Computed values

crystal; space group; system; theory; remark; result; measured
In₂MgSr₈; Immm; -; HSE12s; -; electronic DOS in a window of about ±0.4 eV centered on the Fermi energy 0.715 states/eV per atom; -
MoO3; P1; neutral Mo vacancy (site 2 of 4), 32-atom cell; HSE06; -; "calculated largest eigenvalue gap in the neighborhood of the Fermi level 1.413 eV; calculated energy of the lowest unoccupied state relative to the highest occupied state 1.402 eV"; undoped MoO3 (orthorhombic alpha-MoO3, Pnma): band gap 3.2 eV
As₃Nb₄P₃Ta₂; Cm; -; HISS; -; electronic DOS in a window of about ±0.4 eV centered on the Fermi energy 0.150 states/eV per atom; -
Ta2NbWC4; P4mm; (110) surface, 8.8 Å film; r2SCAN; -; "mean nearest-neighbour distance 2.132 Å; geometric slab thickness excluding atomic radii 6.954 Å; shortest nearest-neighbor distance 2.062 Å"; -
Ba5Sb4; P21/c; S substituting for Sb (7-fold site), 1 in 16; PBEsol; -; net spin magnetization integrated over the cell 1 μB; -
AgAu₂CuSn₂ (001); Immm; 13.5 Å film; r2SCAN; -; surface energy per unit area 0.72 J/m²; -
As₂CoRhS₂; P2₁; -; HSE06; -; calculated E_gap 1.74 eV; -
CaGa₃Pd₂; P6/mmm; -; rev-vdW-DF2; -; electronic DOS in a window of about ±0.4 eV centered on the Fermi energy 0.432 states/eV per atom; -
FeMoTi₆; I4/mmm; W on the Mo site, 1 in 4; PBEsol; -; electronic DOS in a window of about ±0.4 eV centered on the Fermi energy 1.419 states/eV per atom; -
bcc Sr (111); -; 10.8 Å film; WC; -; surface energy per unit area 0.71 J/m²; -
Bi₂CaO₄ (010); Fdd2; 14.9 Å film; LDA; -; electron affinity 3.17 eV; -
Hf₅Mn₄Ru; P4/mmm; -; PBEsol; -; net magnetic moment μ 0.26 μB per atom; -
Ag₂Cr₂MnS₆ (010); C2/m; 15.4 Å film; TASK; -; net magnetic moment μ 0.82 μB per atom; -
Hf2TaNb3C6; P-3m1; neutral C vacancy (next to 3 Hf and 3 Nb), 48-atom cell; r2SCAN+SOC; -; electronic DOS in a window of about ±0.4 eV centered on the Fermi energy 0.304 states/eV per atom; -
Fe₄TaV; F-43m; -; WC; doubtful; "electronic DOS in a window of about ±0.4 eV centered on the Fermi energy 1.327 states/eV per atom; spin polarization near EF -13.62 %"; -
CoGeHf (100); Pnma; 9.6 Å film; MACE-MPA-0 (machine-learned potential); -; surface energy per unit area 2.19 J/m²; -
LaO₄Pd₂; I4₁/a; -; HISS; -; electronic DOS in a window of about ±0.4 eV centered on the Fermi energy 0.168 states/eV per atom; -
C₅Hf₂Nb₂Ti; R3m; -; PBEsol; -; electronic DOS in a window of about ±0.4 eV centered on the Fermi energy 0.285 states/eV per atom; -
S₃Se₅Sn₃V; Pm; 2D slab, 1 layer; r2SCAN+D3(BJ); -; net magnetic moment μ 0.08 μB per atom; -
N₄Sc₃Zr; Cmmm; C on the N site (next to 4 Sc and 2 Zr), 1 in 16; r2SCAN; -; electronic DOS in a window of about ±0.4 eV centered on the Fermi energy 0.134 states/eV per atom; -
Co₃Ti (100); I4/mmm; 7.1 Å film; WC; doubtful; "electronic DOS in a window of about ±0.2 eV centered on the Fermi energy 1.352 states/eV per atom; spin polarization near EF -58.55 %; highest spin magnetic moment among all atomic sites 1.615 μB"; -
hexagonal HgO; -; -; GW (G0W0 from r2SCAN); -; "calculated largest eigenvalue gap in the neighborhood of the Fermi level 2.503 eV; calculated energy of the lowest unoccupied state relative to the highest occupied state 2.503 eV"; HgO (Pnma): band gap 2.2 eV (at an unstated temperature)
InLa₃Ru (10-10); P6₃/mmc; 19.5 Å film; HSE06; -; vacuum work function 2.96 eV; -
Br₆CsMnSc; P312; -; PBEsol; -; highest spin magnetic moment among all atomic sites 4.462 μB; -
AsGa₇Sb₆; Imm2; neutral Sb-on-Ga antisite (site 2 of 4), 28-atom cell; r2SCAN; -; "average displacement of first-nearest-neighbor atoms away from the defect site 0.278 Å; maximum host-atom displacement 0.418 Å"; -
CSb₃Zr₅; P6₃/mcm; Ti on the Zr site (17-fold site), 1 in 20; PET-MAD-S 1.6 (machine-learned potential); -; substitution energy 0.75 eV; -
Nb₄O₅; P4₂/nmc; Zr on the Nb site, 1 in 16; AM05; doubtful: it includes the strain energy of another functional's geometry; substitution energy -1.05 eV; -
AlSc₂Zn₂ (100); P4/mbm; 10.1 Å film; AM05; doubtful; electronic DOS in a window of about ±0.2 eV centered on the Fermi energy 0.875 states/eV per atom; -
BiO₄Pd₂; P-1; Sn on the Bi site, 1 in 4; HSE06; doubtful: a missing or small moment may come from starting with too little spin, or none; substitution energy 0.81 eV; -
Ag₂GeHgSe₄ (100); I-42m; 8.8 Å film; r2SCAN+D3(BJ); -; E_vac − E_VBM 5.81 eV; -
B₂Fe₅; Cmmm; -; SevenNet-0 (machine-learned potential); -; formation energy -0.23 eV per atom; -
La₃Pd₅Si; C2/m; Cu on the Pd site (12-fold site), 1 in 20; r2SCAN; -; substitution energy 1.13 eV; -